Simulation summary

| compound | space group | system | theory | remark | calculated electronic band gap [eV] | expt. |
|---|---|---|---|---|---|---|
| RuTeSe | P2/m, no. 10 | - | AM05 | - | 0.0 | - |
| magnesium cyanamide (MgCN2) | Pnma, no. 62 | - | HISS | - | 6.5 | - |
| Sr3As2 | Immm | - | HISS+SOC | - | 0.9 | - |
| SbPS4 | C2221 | (110) surface, 10.9 Å film | HISS+SOC | doubtful: the cells may differ in a second way, such as a distortion that only some of them made, so their differences needn't come from the stated change | 3.3 | - |
| YAgSe2(11-20) slab | P-3m1, no. 164 | 8.0 Å film | HISS | - | 2.8 | - |
| Eu2O2S(11-20) slab | P-3m1, no. 164 | 3.8 Å film | PBEsol+SOC | - | 0.0 | - |
| Ti2Mo2C3 | P-1 | - | PBEsol+DMFT | - | 0.0 | - |
| Zr3FeCu(1 0 0) slab | C2/m, no. 12 | 3.9 Å film | HSE06 | - | 0.0 | - |
| LaAu2 | Imma | - | PBEsol | - | 0.0 | - |
| BiInSe3(1 0 0) slab | Pnma, no. 62 | 4.9 Å film | HSE06 | - | 1.3 | BiInSe3 (alloy, R-3m): band gap = 0.85 eV (film, optical) |
| Pd5Au4Ag2(0 1 0) slab | P-1, no. 2 | 4.8 Å film | HSE06 | - | 0.0 | - |
| ZnAl(1 1 0) slab | P4/mmm, no. 123 | 9.9 Å film | HSE06 | - | 0.0 | - |
| Au4Cu4In(1 0 0) slab | I4/m, no. 87 | 16.1 Å film | HISS | - | 0.0 | - |
| BaPtAl2(11-20) slab | R3m, no. 160 | 8.7 Å film | r2SCAN | - | 0.0 | - |
| Nb2Ni7 | C2/m | - | HSE06 | - | 0.0 | - |
| CaCu2Al | - | film, in (11-20) orientation,, about 10 Å thick, with Ga for the outermost Al | SCAN+rVV10 | - | 0.0 | - |